## elementary step Al(N(CH₃)₂)3* + TaF₅* → Al(N(CH₃)₂)3F* + TaF₄* over Al₃Ta(110) with Al termination
RPBE//rev-vdW-DF2 results
remark: this method puts whole depositions too far uphill
energy of reaction with all species adsorbed separately: 0.03 eV

## IrSi in Pnma
r2SCAN results
formation energy from the elements: -0.74 eV/atom
measured: formation enthalpy -128.8 kJ/mol (powder, high-temperature direct synthesis calorimetry)

## AlN(101̄0) with coadsorbed OH and H, one on each first-layer Al and N atom, respectively, Si atom (in Cl3Si; bonded to 3 Cl, and to O of the surface) of reacted SiCl4 (split into Cl3Si (on O) and Cl (with no bond to the surface)), adsorbed at a surface density of 1.08 × 10¹⁴ per cm²
r²SCAN on r²SCAN+rVV10 geometries results
remark: the surface is metastable, as it has a lower form; other products may be lower
Bader atomic charge q(Si) in the electronic ground state: 3.00 e
Bader charge of Si with the core hole (hole charge included): 2.67 e
core-hole-induced increase in the adsorbate's Bader electron count (overestimates CT): 0.25

## MgO in the rock-salt structure with Ca occupying 8 of the 16 Mg sites in the cell, stress-free P1 structure, one SQS configuration, axes of the pseudocubic cell with a ≤ b ≤ c
PBEsol results
remark: not checked against measurements
lattice constant a: 4.517 Å
b-axis lattice constant: 4.519 Å
cell parameter along the c axis: 4.519 Å
V/Z: 23.06 Å3
maximum deviation from 90° of the angles between lattice vectors: 0.2 deg

## wurtzite AlN with Gd on 16.7% of the cation sites, (0001) film at +3% biaxial strain, one quasi-random Al40Gd8N48 cell, lowest unconstrained path found for polarization reversal in 48 formula units
LDA results
remark: not checked against measurements
polarization switching barrier: 54.7 meV per formula unit

## free-standing rutile (P42/mnm) GeO₂(101) slab with 6 cation layers, (2×1) cell, 5 H₂O(ads)/46 Å² on each side
r²SCAN on r²SCAN+rVV10 geometries results
remark: the same calculation in r2SCAN+rVV10 missed its lab check
surface energy per unit area (mean of both faces, relative to the crystal and free H2O at 0 K): -0.63 J/m²
[E(slab + n H₂O) − E(bare slab) − n E(H₂O)]/n: -1.400 eV

## CH₃-Si(111) (every atop Si site bearing one CH₃), etch step (*Si)3Si(CH3) + H2O(g) + H2O(g) → (*Si)3Si(OH) + CH4(g) + H2O(g) (H2O replacing CH3, with a second H2O as the proton's relay), 1.15 nm² surface cell
r²SCAN+rVV10 results
remark: its k-points omit Γ, so the gap may be too wide
E_HOMO − E_vac of the slab before reaction: -4.10 eV
vacuum-referenced lowest unoccupied eigenvalue of the slab prior to the step: -2.71 eV
highest occupied orbital energy ε_HOMO of the slab relative to E_vac (post-step, any volatile product removed): -4.15 eV

## aqueous-phase scission of the silicon–germanium bond in SiH(GeH₃)(OH)-GeH₃ (a molecular model for SiGe) by the F⁻ ion, 3 added explicit waters, c(etchant) = 1 mol/L, along the associative path
LC-ωPBE-D3(BJ)/SMD//B3LYP-D4 results
remark: this method missed its lab check; ωB97M-V's barriers for Ge and SiGe are far above those from measured etch rates
free energy of activation ΔG_act (25 °C, max. rise from reactants or any prior minimum): 61.2 kJ mol⁻¹
common logarithm of the transition-state theory (TST) rate per bond per second in 1 molar etchant at 25 °C: 2.1

## amorphous oxide of In and Ga in the atomic ratio 2:1, O atom (bonded to 4 In; 2.87 Å from the defect) at an O vacancy (charge +2; the missing O was bonded to 2 In and 1 Ga; nearest metals Ga at 1.8 Å, In at 2.5 Å, In at 2.6 Å, In at 2.9 Å and In at 3.4 Å)
LAK on r²SCAN geometries results
remark: such values missed their lab check; a learned potential made the glass; includes a lasting rearrangement of the glass
¹⁷O C_Q: 2.83 MHz

## splitting of CHCNC* into co-products CHC* and CN* on the (101̄5) face of ruthenium
harmonic transition-state theory on r²SCAN+rVV10//rev-vdW-DF2 results
remark: the same calculation in rev-vdW-DF2 missed its lab check on barriers
log10 of the forward rate constant in s⁻¹ at 200 °C: 7.7
log10 of the forward rate constant in s⁻¹ at 300 °C: 8.9
log10 of the forward rate constant in s⁻¹ at 400 °C: 9.7
base-10 logarithm of the per-site reverse rate constant in s⁻¹ at 300 °C and unit coverages: -8.5

## first intermediate in the aqueous cleavage of the Si-O bond of SiF3-OSiH3 (a cluster model of SiO2) by HF2⁻ with NH4⁺, 3 further explicit waters, etchant at 1 mol/L, its parts already together, associative path; at this point: adduct
B3LYP-D4/C-PCM results
length of the Si–O bond to the leaving group: 1.641 Å

## dissociation CuO(Me-amd)* → CuO* + Me-amd* on the Cu(111) surface, Me-amd: N,N'-dimethylacetamidinate
rev-vdW-DF2 results
TS Cu···N distance (bond cleavage): 2.62 Å
abs(ν_imag) at the TS, rigid slab: 61 1/cm
total net Bader charge of the adsorbed species in the TS geometry: -1.12 e
ZPVE correction to the forward barrier height: -0.03 eV

## clean NiSi(010) slab (Miller indices referred to the Pnma cell with b shortest), Cl atom (in AlCl2; bonded to Al) of reacted AlMeCl2 (split into AlCl2 (on Ni and Si) and CH3 (on Si)), adsorbed at a surface density of 0.89 × 10¹⁴ per cm²
r²SCAN on r²SCAN+rVV10 geometries results
remark: the thin slab distorts; the surface is metastable, as it has a lower form; other products may be lower
Bader atomic charge q(Cl) in the electronic ground state: -0.81 e
Bader charge of Cl with the core hole (hole charge included): -0.05 e
core-hole-induced increase in the adsorbate's Bader electron count (overestimates CT): 0.57

## the reaction NH* → H* + N* on Al-terminated Al3Ti(110)
r²SCAN+rVV10//rev-vdW-DF2 results
remark: the same calculation in rev-vdW-DF2 missed its lab check
forward activation barrier from the adsorbed reactant: 1.42 eV

## gas-phase dissociation 2-C5F8⁺ → CF3CCCF2⁺ + CF3, parent molecule: octafluoro-2-pentyne
ωB97M-V//ωB97X-D3(BJ) results
remark: not checked against measurements
fragmentation energy at 0 K: 0.52 eV

## atomic H on the Si-terminated C54-TiSi2(111) surface, axes a < b < c, 1.5 H atoms/nm², most stable site
rev-vdW-DF2 results
remark: this method missed its lab check on pure metals; the clean surface is partly reconstructed
reaction energy for 1/2 H₂(g) → H(ads) (negative means exothermic): -0.28 eV

## heavily doped SiGe (F-43m) with 1.56% substitution of Si by N ([N] = 3.7×10²⁰ cm⁻³), ordered alloy, periodic neutral dopants on -43m-symmetry sites, pristine r2SCAN cell
r2SCAN results
remark: not checked against measurements
mean radius R1 of the first coordination shell of N: 2.142 Å
displacement of the N atom from its ideal lattice site: 0.00 Å
average nearest-neighbor distance of the replaced atom in the undoped crystal: 2.402 Å

## interstitial B in the subsurface of Al-terminated RuAl(100), 1.4 boron atoms per nm², in the most stable of the sites lying up to 2.15 Å under the surface
r²SCAN+rVV10 on rescaled rev-vdW-DF2 geometries results
remark: the same calculation in rev-vdW-DF2 missed its lab check on pure metals; metastable, as a structure with a displaced host atom lies lower
absorption energy of B relative to BH₃(g) − 3/2 H₂(g) (negative = exothermic): 0.55 eV
energy relative to the adsorbed state B*: -0.20 eV

## hexagonal close-packed Zn, geometry optimized at the r²SCAN level
HSE06 + Boltzmann transport with a constant mean free path results
remark: the same calculation in r2SCAN missed its lab check; a component's sign depends on the scattering that is assumed
ordinary RH at 295 K (H ∥ a, low-field limit, negative if electron-like): 0.580 ×10⁻¹⁰ m³/C
low-field ordinary RH (295 K, H ∥ c): 3.55 ×10⁻¹⁰ m³/C
direction-averaged ordinary low-field Hall coefficient RH at 295 K (negative for electrons): 1.57 ×10⁻¹⁰ m³/C

## undercoordinated Si site (three C neighbors, one dangling bond) to which H has been added near the boundary between Al₂O₃ and 4H-SiC(0001), in the 4H-SiC, 0.9 Å away from interface 1 with Al₂O₃, Si face (0001)
HSE06 results
remark: one site in one model; a lower structure may be missing; this method missed its lab check
passivation reaction energy referenced to H₂ molecules, with the Fermi level at midgap of 4H-SiC (negative = exothermic): -1.55 eV

## layered hexagonal (held flat) Al0.67Sc0.33N with B on 8.33% of the cation sites, clamped to the wurtzite phase's (0001) plane at 0% biaxial strain, one quasi-random Al28Sc16B4N48 cell
PBEsol results
remark: not checked against measurements
relative energy with respect to the wurtzite film: 157.6 meV per formula unit

## neutral Cr atom interacting with a neutral Mo atom in vacuum, state: lowest found, ratio: interaction energy / unscreened nuclear repulsion energy
scalar-relativistic r²SCAN results
remark: not checked against measurements
ratio of the interatomic potential to the unscreened nuclear Coulomb repulsion at 2 Å: -0.000180

## amorphous oxide of In and Ga in the atomic ratio 3:1, In atom (bonded to 5 O; to 6 O without the defect; 2.50 Å from the defect) at an O vacancy holding one H (charge +1; as H on metal; the missing O was bonded to 3 In and 1 Ga; nearest metals In at 2.1 Å, In at 2.4 Å, In at 2.5 Å, Ga at 3.2 Å and Ga at 3.4 Å)
r2SCAN results
remark: not checked against measurements; a learned potential made the glass; includes a lasting rearrangement of the glass; without the cell's charged background, about 0.2 eV higher per unit of positive charge; with the core hole its sign may differ
In 1s binding energy shift in the initial-state approximation, relative to the In mean in the pristine film: 0.32 eV
initial-state contribution to the In 1s binding energy shift, referenced to the same atom with no defect present: 0.26 eV

## amorphous multicomponent oxide with In, Ga and Zn cations in a mole ratio of 3:1:2, In atom (bonded to 4 O at 2.04 to 2.19 Å), pristine structure from quench run 5
r²SCAN with semicore states results
remark: such values missed their lab check, which had only other elements; a learned potential made the glass
¹¹⁵In quadrupolar coupling constant C_Q: 318 MHz

## gas-phase dissociative ionization e⁻ + GaCl2(StBu) → GaCl2 + StBu⁺ (rearranged) + 2 e⁻
r²SCAN-D4//ωB97X-D3(BJ) results
remark: not checked against measurements
thermodynamic threshold (T = 0 K): 9.48 eV

## WCl₅/Ir(111), clean surface, molecularly adsorbed at 0.98 per nm²
vdW-DF2 results
remark: the same calculation in r2SCAN+rVV10 missed its lab check
Ead (negative values indicate attraction to the surface): -1.86 eV

## dissociative electron attachment to gas-phase HNO yielding O⁻ and NH
PBE0-D3(BJ)//ωB97X-D3(BJ) results
remark: not checked against measurements
thermodynamic threshold (T = 0 K): 3.55 eV

## Mg-Si co-doped wurtzite GaN with 25% Mg and 25% Si on the cation sites, zero stress, one Ga₂₄Mg₁₂Si₁₂N₄₈ special quasirandom structure (SQS)
PBEsol results
remark: not checked against measurements
c-axis longitudinal acoustic velocity with piezoelectric stiffening: 8.54 km s⁻¹

## gaseous CF2ClCFCl
ωB97M-V//ωB97X-D3(BJ) results
remark: not checked against measurements
EA (adiabatic, anion made up of loosely associated fragments): 2.56 eV

## 2H-MoSe2 (P63/mmc) with V on 2% of the Mo sites (3.2×10²⁰ cm⁻³), bulk layered crystal, periodic array of neutral dopants, at the undoped r2SCAN+rVV10 lattice, site symmetry -6m2
r²SCAN+rVV10 results
remark: not checked against measurements
mean radius R1 of the first coordination shell of V: 2.478 Å
displacement of the V atom from its ideal lattice site: 0.00 Å
average nearest-neighbor distance of the replaced atom in the undoped crystal: 2.530 Å

## wet-etch step in which aqueous HF₂⁻ breaks the Si-Sn bond of the SiGeSn cluster model SiH₂(OH)-SnH₃, 3 more waters included explicitly, 1 mol dm⁻³ etchant, proceeds directly with no adduct
LC-ωPBE-D3(BJ)/SMD//B3LYP-D4 results
remark: this method missed its lab check; in ωB97M-V/SMD it lies below a neighboring minimum, so is no barrier from that side
Gibbs free energy of TS3 (H transfer) relative to the separated reactants at 25 °C: 13.8 kJ mol⁻¹

## t-BaTiO₃(001) (space group P4mm) between Ru-terminated RuAl(001) electrodes in short circuit, 16 cation planes thick, ending in TiO2 below and BaO above, CsCl-type RuAl strained to fit the film, abrupt single-domain model, polarized away from the top interface
PBEsol with a finer k-mesh on r²SCAN+rVV10 geometries results
remark: the same calculation in HSE06 missed its lab check; the electrode is strained by up to 5.9%; carriers spilled into the film in r2SCAN+rVV10, so barriers and fields reflect a pinned band edge, not the interface
n-type SBH (polarization away from the interface): -0.05 eV
φBn at the interface where P points from the film into the electrode: -0.03 eV
hole SBH at the interface on the tail side of the polarization vector: 1.88 eV
p-type SBH (polarization into the interface): 1.85 eV